Simulation summary

HgGaSbTe (space group R3m), (11-20) surface, 8.9 Å film | N12-SX | theoretical band gap Eg 1.34 eV
rhombohedral Ga2AlB2As5 (space group R3m, rhombohedral), (11-20) surface, 5.6 Å film | r2SCAN | γ_surf 0.68 J/m^2
monoclinic Ag2TeS3 (space group Cc, monoclinic) | PBEsol | volume per atom 21.8 Å³ per atom [expt.: volume = 22.90 Å³/atom (diffraction)]
tetragonal MgBi2O6 (space group P4_2/mnm, tetragonal), Pb-for-Bi substitution, 6.25% Pb | PBEsol (remark: doubtful: the moment doesn't fit the electron count, so bands are partly filled on this k-mesh) | net μ_spin per cell 0.532 Bohr magnetons | max. atomic spin moment ms 0.049 Bohr magnetons
copper molybdate-III (space group P-1, triclinic), (0 0 1) surface, 17.4 Å film | PBEsol (remark: not the ground state) | γ_surf 0.31 J/m^2
Sr2Pd4CuSi3 (space group P-4m2), neutral Sr vacancy, 30-atom cell, from the pure elements | PBEsol | defect formation enthalpy ΔHf 3.50 eV
CdPSe2S, Sb substituting for Se in a sheet, 1 in 12 | r2SCAN (remark: doubtful) | WF 5.58 eV
tetragonal NbRh (space group P4/mmm, tetragonal), (1 0 1) surface, 9.1 Å film | PBEsol+DMFT | largest lasting magnetic moment of any d shell in the paramagnetic regime 0.198 Bohr magnetons | maximum short-time (τ = 0) d-shell moment 1.774 Bohr magnetons | effective mass enhancement 1.149
rhombohedral SrMgAuAg (space group R3m, rhombohedral), (11-20) surface, 11.7 Å film | PBEsol | WF 3.49 eV
monoclinic CoCrP2 (space group P2_1/m, monoclinic), (0 0 1) surface, 11.6 Å film | PBEsol | D(E) averaged from about 0.2 eV below to about 0.2 eV above EF 0.807 states/eV per atom
Cu3Au-type TiIr3, W-for-Ir substitution, 1 in 24 | BLYP | D(E) averaged from about 0.4 eV below to about 0.4 eV above EF 0.729 states/eV per atom
monoclinic Hg3Zn2Se5 (space group Cm, monoclinic), neutral Hg monovacancy (site 1 of 3), 30-atom cell, from the pure elements | r2SCAN+D3(BJ)-ATM (remark: doubtful) | defect formation enthalpy ΔHf 1.84 eV